SrBa5C12O12N12 in R32 by r2SCAN+rVV10 -> computed band gap 5.0 eV
Mg2CaP2 in P-3m1 by hybrid DFT (HSE06) -> computed band gap 2.1 eV
Zn3AcN3 in P63/m by hybrid DFT (HSE06) -> computed band gap 1.5 eV
La2PI2 in P-3m1 by optB86b-vdW -> computed band gap 0.0 eV
NiGdH3 in Cmcm by DFT (r2SCAN) -> computed band gap 0.0 eV
LuLiTe2 in R-3m by hybrid DFT (HSE06) -> computed band gap 1.7 eV
platinum(II) bromide in P21/c by hybrid DFT (HSE06) -> computed band gap 1.8 eV
α-GeSe in Pnma by hybrid DFT (HSE06) -> computed band gap 1.4 eV [experimental value: band gap 1.16 eV (orthorhombic)]
BSeF in Amm2, start: r²SCAN by GW (G0W0@r2SCAN) -> computed band gap 4.2 eV
KCO5N in P1 by hybrid DFT (HSE06) -> computed band gap 5.4 eV
SrPbTi2O6 in P4mm by hybrid DFT (HSE06) -> computed band gap 2.8 eV [experimental value: Pb0.5Sr0.5TiO3 (alloy): optical gap 3.55 eV (film)]
NaKTeS2 in Cmc21 by hybrid DFT (HSE06) -> computed band gap 1.4 eV
TlK2AsS3 in Cm by hybrid DFT (HSE06) -> computed band gap 2.8 eV
SrPbTe2O6 in Pm by G0W0 with spin-orbit coupling -> computed band gap 3.3 eV
Na5BaPbBi in R3m by hybrid DFT (HSE06) -> computed band gap 0.0 eV
Cd2Hf3B4 in P-3m1 by r2SCAN+rVV10 -> computed band gap 0.0 eV
Ag2Ca3NaP3 in Amm2 by hybrid DFT (HSE06) -> computed band gap 1.0 eV
ZnTl4Cl6 in R-3c by hybrid DFT (HSE06) -> computed band gap 4.1 eV
K2C2O5 in Amm2 by hybrid DFT (HSE06) -> computed band gap 4.2 eV
Be3AgSc3Si2 in P-62m by DFT (r2SCAN) -> computed band gap 0.0 eV
PbSb2O6-type strontium metaantimonate in P-31m by r2SCAN+rVV10 -> computed band gap 3.7 eV [experimental value: band gap 5.0 eV (powder, optical)]
BiSbO4 in P2/c by hybrid DFT (HSE06) -> computed band gap 2.7 eV
bismoclite (bismuth chloride oxide) by DD-RSH-CAM with spin-orbit coupling -> computed band gap 3.8 eV [experimental value: band gap 3.36 eV (tetragonal matlockite, powder, UV-vis diffuse reflectance)]
ScZn2SbO6 in R3 by G0W0 with spin-orbit coupling -> computed band gap 5.0 eV
NbVO5 in P21/m by r2SCAN+rVV10 -> computed band gap 2.1 eV
thorium triselenide in P21/m by rev-vdW-DF2 -> computed band gap 1.0 eV
tetragonal bismuth oxide iodide in P4/nmm by hybrid DFT (HSE06) -> computed band gap 2.3 eV [experimental value: band gap 1.75 eV (tetragonal matlockite (PbFCl type))]
α-ruthenium tetraphosphide by hybrid DFT (HSE06) -> computed band gap 1.5 eV [experimental value: band gap 0.38 eV (r, CdP4 type, powder, 300 to 500 K, thermal gap, twice the resistivity activation energy, resistivity vs temperature)]
MoK3O3F3 in R3 by DFT (r2SCAN) -> computed band gap 4.5 eV
bismuth tantalate in P-1 by hybrid DFT (HSE06) -> computed band gap 4.3 eV [experimental value: band gap 2.77 eV (powder, UV-visible diffuse reflectance)]
HgCsCl3 in P4/mmm by r2SCAN+rVV10 -> computed band gap 2.1 eV
Sc2TeO6 in P312 by hybrid DFT (HSE06) -> computed band gap 4.8 eV